- PdH in Fm-3m: OFR2 a-axis length 4.081 Å; vs expt.: a = 4.095 Å (powder, 100 K, X-ray diffraction)
- lithium hexafluorozirconate (Li2ZrF6) in P-31m, #162: PBE+D3 a-axis length 4.996 Å, cell parameter along the c axis 4.665 Å; vs expt.: a = 4.97, c = 4.66 Å
- lithium gallium selenide (LiGaSe2) in Pna21, #33: rVV10 a-axis length 6.971 Å, unit cell dimension b 8.301 Å, cell parameter along the c axis 6.671 Å; vs expt.: a = 6.832, b = 8.237, c = 6.535 Å (diffraction, on the paper's own axes)
- natrotantite (Na2Ta4O11): BLYP a-axis length 6.332 Å, cell parameter along the c axis 37.224 Å; vs expt.: a = 6.209, c = 36.619 Å (natrotantite)
- L21 Mn2VAl: LAK a-axis length 6.176 Å; vs expt.: a = 5.897 Å
- orthorhombic bismuth tantalate: optB88-vdW a-axis length 5.702 Å, unit cell dimension b 11.833 Å, cell parameter along the c axis 5.008 Å; vs expt.: a = 5.638, b = 11.773, c = 4.961 Å (diffraction, on the paper's own axes)
- FeGe2 in I4/mcm: GGA-PBE a-axis length 5.917 Å, cell parameter along the c axis 4.940 Å; vs expt.: a = 5.9, c = 4.94 Å (tetragonal)
- Ag8SiS6 in Pna21: r²SCAN-L (remark: it relaxed far from the starting structure) a-axis length 15.163 Å, unit cell dimension b 7.485 Å, cell parameter along the c axis 10.623 Å; vs expt.: a = 15.058, b = 7.436, c = 10.541 Å (298 K, powder XRD, on the paper's own axes)
- inverse Heusler Fe2CoGa: GGA-PBE a-axis length 5.730 Å
- C14 ZrAl2 in P63/mmc: vdW-DF3-opt2 a-axis length 5.269 Å, cell parameter along the c axis 8.728 Å; vs expt.: a = 5.282, c = 8.748 Å (Zn2Mg type)
- Bi2I4O13 in P212121, #19: GGA-PBE a-axis length 5.934 Å, unit cell dimension b 12.524 Å, cell parameter along the c axis 17.234 Å; vs expt.: a = 5.683, b = 12.394, c = 16.849 Å (163 K, diffraction, on the paper's own axes)
- L12 TaRh3: revPBE a-axis length 3.907 Å; vs expt.: a = 3.86 Å (L1_2)